Simulation summary

According to PBEsol, K$_{4}$InI$_{4}$Br (Cm, no. 8) has a cell volume per atom of 40.9 Å³ per atom.
At the r2SCAN level, InGa$_{3}$P$_{3}$As (P3m1, no. 156) shows a cell volume per atom of 22.2 Å³ per atom.
At the PET-OMAD-S (machine-learned potential) level, Mg4ZnO5 (Immm) (at 8 GPa) shows a cell volume per atom of 9.0 Å³ per atom.
According to PET-OMat-S (machine-learned potential), L12 Pt$_{3}$Fe has a cell volume per atom of 14.9 Å³ per atom. When it is measured, the volume is 14.42 Å³/atom (diffraction).
According to AM05, Zr2Pd4ZnAl (P-3m1) has a cell volume per atom of 16.7 Å³ per atom.
At the PBEsol level, HfZrNb$_{2}$Ge$_{2}$ (I4mm, no. 107) shows a cell volume per atom of 18.0 Å³ per atom.
At the PBEsol level, B2 LuHg shows a cell volume per atom of 23.2 Å³ per atom. When it is measured, the volume is 23.46 Å³/atom (diffraction).
According to EAM (force field), W$_{4}$Ni$_{3}$ (P6/mmm, no. 191) has a cell volume per atom of 14.2 Å³ per atom.
According to PBEsol, ScAuS$_{2}$ (R3m, no. 160) has a cell volume per atom of 19.8 Å³ per atom.
At the HSE12s+SOC level, CaLaNb$_{2}$O$_{6}$ (R32, no. 155) shows a cell volume per atom of 12.6 Å³ per atom.
At the r2SCAN level, Ir$_{6}$Zn$_{3}$ZrAl$_{2}$ (Immm, no. 71) shows a cell volume per atom of 14.2 Å³ per atom.
According to r2SCAN, Sc$_{4}$InGaN$_{2}$ (P-6m2, no. 187) has a cell volume per atom of 16.4 Å³ per atom.